First-principles data

When Ni2Mn3O8 (No. 212) is calculated with r2SCAN+U (remark: the magnetic order is undecided), the highest magnetic moment on any atom is 2.65 μ_B, the spontaneous magnetization is 0.78 T and the E(lowest non-FM order) − E(FM) is -20 meV per magnetic atom.
When RbFe2P4 (No. 139) is calculated with r²SCAN, the highest magnetic moment on any atom is 1.77 μ_B, the spontaneous magnetization is 0.00 T, the absolute spin polarisation at the Fermi level is 0.0 % and the E(lowest non-FM order) − E(FM) is -46 meV per magnetic atom.
When Co2V3O5(OH)3 (No. 146) is calculated with r²SCAN, the highest magnetic moment on any atom is 2.37 μ_B, the spontaneous magnetization is 0.00 T and the E(lowest non-FM order) − E(FM) is -94 meV per magnetic atom.
We ran r2SCAN+U on LiFe2F6 (No. 5) and found that its highest magnetic moment on any atom is 4.09 μ_B, its spontaneous magnetization is 0.12 T and its E(lowest non-FM order) − E(FM) is -50.8 meV per magnetic atom.
When CaNi2(BO3)2 (No. 58) is calculated with r2SCAN+U, the highest magnetic moment on any atom is 1.71 μ_B, the spontaneous magnetization is 0.00 T and the E(lowest non-FM order) − E(FM) is -9.5 meV per magnetic atom.
When TcMnGa2 (Fm-3m) is calculated with r²SCAN, the highest magnetic moment on any atom is 3.44 μ_B, the spontaneous magnetization is 0.00 T, the absolute spin polarisation at the Fermi level is 0.0 % and the E(lowest non-FM order) − E(FM) is -13 meV per magnetic atom.
When Tl2CoCl4 (No. 62) is calculated with r2SCAN+U+rVV10, the highest magnetic moment on any atom is 2.56 μ_B, the spontaneous magnetization is 0.00 T and the E(lowest non-FM order) − E(FM) is -1 meV per magnetic atom.
When Na3Ni3MnO8 (No. 12) is calculated with r2SCAN+U (remark: the magnetic order is undecided), the highest magnetic moment on any atom is 2.61 μ_B, the spontaneous magnetization is 0.30 T and the E(lowest non-FM order) − E(FM) is -18 meV per magnetic atom.
We ran r2SCAN+rVV10 on KNiBr3 (No. 62) and found that its highest magnetic moment on any atom is 1.55 μ_B, its spontaneous magnetization is 0.00 T and its E(lowest non-FM order) − E(FM) is -3 meV per magnetic atom.
When KNa2Ni3O6 (No. 12) is calculated with r2SCAN+U, the highest magnetic moment on any atom is 1.01 μ_B, the spontaneous magnetization is 0.00 T and the E(lowest non-FM order) − E(FM) is -5 meV per magnetic atom.
We ran r²SCAN on manganese phosphide (No. 187) and found that its highest magnetic moment on any atom is 3.21 μ_B, its spontaneous magnetization is 0.00 T, its absolute spin polarisation at the Fermi level is 0.0 % and its E(lowest non-FM order) − E(FM) is -101 meV per magnetic atom. Experiment gives MnP (MnP type, Pnma) a saturation moment per atom of 0.645 μB (in a saturating field, ferromagnetic state; metamagnetic below 50 K). Experiment gives MnP (Pnma) an ordered moment of 1.3 μB (for Mn).
We ran r2SCAN+U on CoO (Cmc21) and found that its highest magnetic moment on any atom is 2.45 μ_B, its spontaneous magnetization is 0.00 T and its E(lowest non-FM order) − E(FM) is -80 meV per magnetic atom. When CoO (NaCl type) is measured, the ordered moment is 3.8 μB (for Co, low temperature, type 2 structure, moment 11.5 deg from [001], neutron diffraction).
We ran r2SCAN+rVV10 on Mg2ZrCd (No. 148) and found that its highest magnetic moment on any atom is 0.97 μ_B, its spontaneous magnetization is 0.03 T, its absolute spin polarisation at the Fermi level is 54 % and its E(lowest non-FM order) − E(FM) is -22 meV per magnetic atom.
We ran r²SCAN on Pb2CuF6 (No. 63) and found that its highest magnetic moment on any atom is 0.74 μ_B, its spontaneous magnetization is 0.00 T and its E(lowest non-FM order) − E(FM) is -12.4 meV per magnetic atom.
We ran r2SCAN+U on Co3O2(BO3) (No. 10) and found that its highest magnetic moment on any atom is 2.58 μ_B, its spontaneous magnetization is 0.42 T and its E(lowest non-FM order) − E(FM) is -14 meV per magnetic atom. As measured, Co3O2(BO3) (Pbam) has an ordered moment of 3.8 μB (for Co, the largest of four cobalt sites, at a low temperature, by neutron diffraction).
When Cu2Fe5S8 (P-42m) is calculated with r²SCAN, the highest magnetic moment on any atom is 3.39 μ_B.
We ran HSE06+D3 on IrOF4 (C2/c) and found that its highest magnetic moment on any atom is 1.15 μ_B, its spontaneous magnetization is 0.00 T and its E(lowest non-FM order) − E(FM) is -198 meV per magnetic atom.
We ran r²SCAN on CeCuSbF (No. 129) and found that its highest magnetic moment on any atom is 1.01 μ_B, its spontaneous magnetization is 0.00 T and its E(lowest non-FM order) − E(FM) is -39 meV per magnetic atom.
When Mn3Ga4Si3N10 (C2) is calculated with r²SCAN, the highest magnetic moment on any atom is 3.78 μ_B, the spontaneous magnetization is 0.00 T and the E(lowest non-FM order) − E(FM) is -296 meV per magnetic atom.
We ran r2SCAN+U+rVV10 on Mn4AsCl5 (No. 12) and found that its highest magnetic moment on any atom is 4.39 μ_B, its spontaneous magnetization is 0.00 T and its E(lowest non-FM order) − E(FM) is -43 meV per magnetic atom.
When LiGdS2 (No. 166) is calculated with r²SCAN, the highest magnetic moment on any atom is 6.96 μ_B, the spontaneous magnetization is 0.00 T and the E(lowest non-FM order) − E(FM) is -2 meV per magnetic atom.
We ran r2SCAN+U on RhVF6 (No. 148) and found that its highest magnetic moment on any atom is 1.51 μ_B, its spontaneous magnetization is 0.00 T and its E(lowest non-FM order) − E(FM) is -1 meV per magnetic atom.
When GdTiNbN4 (Amm2) is calculated with r²SCAN, the highest magnetic moment on any atom is 6.85 μ_B, the spontaneous magnetization is 0.00 T, the absolute spin polarisation at the Fermi level is 4 % and the E(lowest non-FM order) − E(FM) is 0.0 meV per magnetic atom.
We ran GGA-PBE on KLiPt3 (No. 187) and found that its highest magnetic moment on any atom is 0.20 μ_B, its spontaneous magnetization is 0.07 T, its absolute spin polarisation at the Fermi level is 57 % and its E(lowest non-FM order) − E(FM) is 4 meV per magnetic atom.